Simulation summary

With LAK, we obtain for tetragonal VMnGa (I4mm, no. 107) (uniaxially strained by -1.5% along [001]) an electronic DOS in a window of about ±0.2 eV centered on the Fermi energy of 0.934 states/eV per atom, a Fermi-surface average of vF of 2.518 10⁵ m/s, a strain energy per atom of 1.587 meV per atom and a tension-positive uniaxial stress of -1.881 GPa.

Calculations on InGa3PAs3 (R3m) (+3% uniaxial strain along [1-100]) with CHGNet 0.3.0 (machine-learned potential) yield a V/N of 24 Å³/atom.

With LDA, we obtain for cubic Mn3Fe (Pm-3m, no. 221) a V/N of 10 Å³/atom.

With PET-OMat-S (machine-learned potential), we obtain for orthorhombic Sr2Pd3 (Immm, no. 71) a Hill-averaged shear modulus GH of 22.93 GPa, a VRH Young's modulus of 61.04 GPa, a Poisson's ratio from the Hill-averaged bulk and shear moduli of 0.331, a longitudinal wave speed cL in a polycrystal of 3.644 km/s, a shear sound speed (polycrystalline) of 1.831 km/s and a Debye temperature ΘD from the average sound velocity of 211.9 K.

Calculations on rhombohedral Pb2Sb2STe4 (R3m, no. 160) with PBE0 yield a calculated E_gap of 0.8 eV.

With HSE, we obtain for orthorhombic Al6As5Sb (C222, no. 21) a calculated smallest direct gap of 1.841 eV.

Experimentally, CoB (Pnma) has a volume of 7.86 Å³/atom (diffraction). Calculations on hexagonal CoB (P6_3/mmc, no. 194) with GGA-PBEsol yield a V/N of 8 Å³/atom.

With r²SCAN, we obtain for monoclinic Ag2CdGeSe2Te2 (C2, no. 5) (+1% axial strain along [010] at fixed cross-section) a softest optical mode frequency at q = 0 (negative if unstable) of 28.91 cm⁻¹.

As measured, CdIn2O4 (Fd-3m) has a density of 6.92 g/cm³ (spinel, powder) and a = 9.167 Å (spinel). Calculations on spinel CdIn2O4 with r²SCAN yield a ρ of 6.925 g/cm³, an average nearest-neighbour interatomic distance of 2.188 Å, a unit-cell parameter a of 9.201 Å and an average distance between In and its 6 nearest neighbours of 2.186 Å.

With PET-OMat-S (machine-learned potential), we obtain for tetragonal NaK2Cl3 (I4/mmm, no. 139) a V/N of 30 Å³/atom.

With rev-vdW-DF2, we obtain for rhombohedral ScZn3InO6 (R3m, no. 160) a V/N of 13 Å³/atom.

Calculations on trigonal In3GaAl2N6 (P3m1, no. 156) with r²SCAN (remark: without LO-TO splitting) yield a highest optical phonon frequency at Γ of 805 cm⁻¹.